DFT results

Task: estimate the HSE06 result for HfSeTi2 (010) in Cmcm (14.6 Å slab).
Answer: work function 3.52 eV

Q: What does HSE06 give for Hg_Zn in Cd3O4Zn in Pmn21 (1-in-4 replacement)?
A: The calculated largest gap near EF is 1.108 eV and the calculated energy gap between occupied and unoccupied states is 1.108 eV.
As measured, undoped Cd3O4Zn (alloy, Fm-3m) has an optical gap of 2.8 eV.

Q: What does HSE06 give for IrLaRhSb2 (100) in P4/nmm (4.6 Å slab) (remark: doubtful: it includes the strain energy of another functional's geometry)?
A: The surface energy is 0.79 J/m^2.

Task: estimate the BEEF-vdW result for MgZn3V2O8 in R-3m.
Answer: maximum spin magnetic moment on a single atom 0.985 μ_B

Q: What does MACE-MPA-0 (machine-learned potential) give for neutral Te_i in Nb3SeTe7W in Cm (relative to the pure elements, supercell of 36 atoms) (remark: doubtful: it includes the strain energy of another functional's geometry)?
A: The ΔEf is 1.84 eV.

Q: What does HISS give for GaNZr2 (11-20) in R3m (9.7 Å slab)?
A: The electronic density of states near the Fermi level (within about 0.2 eV) is 0.436 states/eV per atom.

Q: What does r2SCAN-L give for AgAl4CoRu2 in R-3m?
A: The electronic density of states near the Fermi level (within about 0.4 eV) is 0.418 states/eV per atom.

Task: estimate the PBEsol result for Sc8C5 in C2/m.
Answer: electronic density of states near the Fermi level (within about 0.4 eV) 0.642 states/eV per atom

Task: estimate the r²SCAN result for neutral V_W in Mo6NbW in P4/mmm (cell size N_atoms = 32).
Answer: electronic density of states near the Fermi level (within about 0.4 eV) 0.596 states/eV per atom

Task: estimate the PBEsol result for W substituting for Cu in delafossite LaCuO2 in R-3m (1 in 8).
Answer: substitution energy 3.25 eV

Q: What does PET-MAD-S 1.6 (machine-learned potential) give for AgAu2Zn (10-10) in R-3m (8.4 Å slab) (remark: doubtful: the cells may differ in a second way, such as a distortion that only some of them made, so their differences needn't come from the stated change)?
A: The surface energy is 0.87 J/m^2.

Q: What does r²SCAN give for AlGaNiY in Cmc21?
A: The mean atomic volume is 17.4 Å3/atom.

Q: What does r²SCAN give for the (010) surface of Al5As2Sb3 in Cm (4.2 Å film)?
A: The conduction band minimum below the vacuum level is 3.64 eV.

Q: What does SG4 give for Cu5In (10-10) in P-62m (11.9 Å slab) (remark: doubtful)?
A: The electronic density of states near the Fermi level (within about 0.2 eV) is 0.426 states/eV per atom.

Task: estimate the HSE06 result for the (110) surface of Sc3PtNi2 in P4/mmm (9.0 Å film).
Answer: calculated band gap Eg 0.00 eV

Q: What does r²SCAN give for Ga_Ge in Ge4NiRu in I4/mcm (12.5% Ga substitution)?
A: The electronic density of states near the Fermi level (within about 0.4 eV) is 0.391 states/eV per atom.

Task: estimate the r²SCAN result for Nb_W in Cr2VW in P4/mmm (1-in-8 replacement).
Answer: unit cell dimension a 4.187 angstrom, unit-cell parameter c 2.970 angstrom, ⟨d⟩ from the doped site to its 8 NNs 2.586 angstrom and ΔV/V (per-atom volumes) 0.454 %

Task: estimate the SOGGA result for MoV3 (010) in Immm (12.8 Å slab).
Answer: electronic density of states near the Fermi level (within about 0.2 eV) 1.432 states/eV per atom

Task: estimate the r2SCAN+rVV10 result for Fe_In in chalcopyrite silver indium ditelluride (1-in-10 replacement).
Answer: substitution energy 1.35 eV

Q: What does r²SCAN give for the (11-20) surface of KIrS2 in R-3m (9.3 Å film)?
A: The conduction band minimum below the vacuum level is 3.07 eV.

Q: What does r2SCAN+rVV10 give for O4Ra2Zr in I4/mmm?
A: The hole eff. mass (directional harmonic avg.) is 1.256 mₑ.

Q: What does SevenNet-0 (machine-learned potential) give for Ag substituting for Pd (4-fold site) in Y2Pd3ZnSi4 in P-4m2 (1 in 12)?
A: The substitution energy is 1.34 eV.

Q: What does r²SCAN give for AuCMn2 (11-20) in R-3m (8.6 Å slab) (remark: doubtful)?
A: The surface energy is 1.84 J/m^2.

Task: estimate the PET-OMat-S (machine-learned potential) result for Ni2Sc2Si in Immm.
Answer: mean atomic volume 15.5 Å3/atom

Q: What does rSCAN give for Al2As3In2P in Cmm2?
A: The formation energy per atom is -0.52 eV per atom.

Q: What does PBEsol give for TlSe-type InKS2 (100) (15.4 Å slab)?
A: The conduction band minimum below the vacuum level is 3.75 eV.

Q: What does v2-sregTM give for hafnium digermanide (0001) in P6222 (21.0 Å slab)?
A: The electronic density of states near the Fermi level (within about 0.2 eV) is 0.450 states/eV per atom.

Q: What does M06-SX give for Fe_Ga (site 4 of 4) in Al3As8Ga4In in Pm (1-in-16 replacement)?
A: The calculated largest gap near EF is 1.538 eV, the calculated energy gap between occupied and unoccupied states is 1.538 eV, the M_tot per cell is 5 μ_B and the maximum spin magnetic moment on a single atom is 3.818 μ_B.

Task: estimate the PBEsol result for neutral V_P (next to 3 Al and 1 In) in Al5InP6 in C222 (relative to the pure elements, supercell of 24 atoms).
Answer: ΔEf 3.48 eV

Task: estimate the HSE06 result for In3NiPd (11-20) in P-3m1 (8.9 Å slab).
Answer: calculated band gap Eg 0.00 eV

Task: estimate the TM result for In substituting for Ga in Ir2ZnGa in Fm-3m (1 in 8).
Answer: electronic density of states near the Fermi level (within about 0.4 eV) 0.314 states/eV per atom

Q: What does HSE06 give for a (100)-oriented slab of Ga2Nb2Ti (about 14 Å thick, orientation given in the ordered crystal's axes, with aluminum in place of the outermost gallium)?
A: The electronic density of states near the Fermi level (within about 0.2 eV) is 0.392 states/eV per atom, the spin polarization near the Fermi level is 0.69 % and the maximum spin magnetic moment on a single atom is 0.747 μ_B.